crystal	symmetry	case	method	remark	result	measured
Hg2Zn2S3Se	P3m1, No. 156	-	PBE	-	bulk modulus K 54 GPa	-
YAuCu4	F-43m, No. 216	-	PBE	-	length of lattice vector a 7.147 Å; density 9.825 g cm⁻³; mean nearest-neighbour distance 2.661 Å; minimum first-shell distance around Y 2.965 Å; d_max from Y to its first coordination shell 3.095 Å	-
Hg3S2Se	R3, No. 146	-	r2SCAN	-	mean atomic volume 27.3 A^3/atom	-
RbInZr2O6	I-42m, No. 121	at 4 GPa	MACE-MPA-0+D3(BJ) (machine-learned potential)	without LO-TO splitting	highest-frequency Γ mode without LO–TO splitting 768 1/cm	-
Ge2Sc2Se5	P-3m1	-	rev-vdW-DF2	-	mean atomic volume 23.5 A^3/atom	-
CsLuS2O8	C2/m, No. 12	+1% biaxial strain in the (100) plane	PBE	-	mean atomic volume 18.9 A^3/atom	-
OsFe2Pt	P4/mmm, No. 123	-	SevenNet-l3i5 (machine-learned potential)	doubtful: it relaxed to a cell whose proportions differ from the given one's by over 8%	mean atomic volume 13.4 A^3/atom	-
Ba2FeTaO6	P4/mmm, No. 123	+2.4% uniaxial strain along [100]	PBE	not the ground state	c 8.447 Å; density 7.192 g cm⁻³; mean nearest-neighbour distance 2.165 Å; minimum first-shell distance around Ba 2.784 Å; d_max from Ba to its first coordination shell 3.089 Å; average Poisson strain -0.727 %	-
NbS2	-	two-dimensional crystal, +3% biaxial strain in its plane	PBEsol	-	DOS near E_F (about ±0.2 eV) 0.658 states/eV per atom; elastic strain energy 18.99 meV/atom; mean in-plane stress (σ_xx + σ_yy)/2 (negative in compression) 3.147 N/m	-
cubic CsPbBr3	Pm-3m	+4.5% shear strain between [110] and [001]	WC	-	directional harmonic mean hole mass ⟨1/m_h*⟩⁻¹ 0.139 m0; elastic strain energy 1.007 meV/atom; shear stress 0.176 GPa	unstrained CsPbBr3 (Pnma): hole mass 0.24 m_e (single crystal, angle-resolved photoelectron spectroscopy)
Li2AuIn	F-43m	at 5 GPa	LDA	-	mean atomic volume 15.1 A^3/atom	Li2AuIn (F-43m) at ambient pressure: volume 16.90 Å³/atom (diffraction)
ordered Sn0.2Si0.8C	R3m, No. 160	-1.6% uniaxial strain along [0001]	PBE	-	mean atomic volume 11.5 A^3/atom	-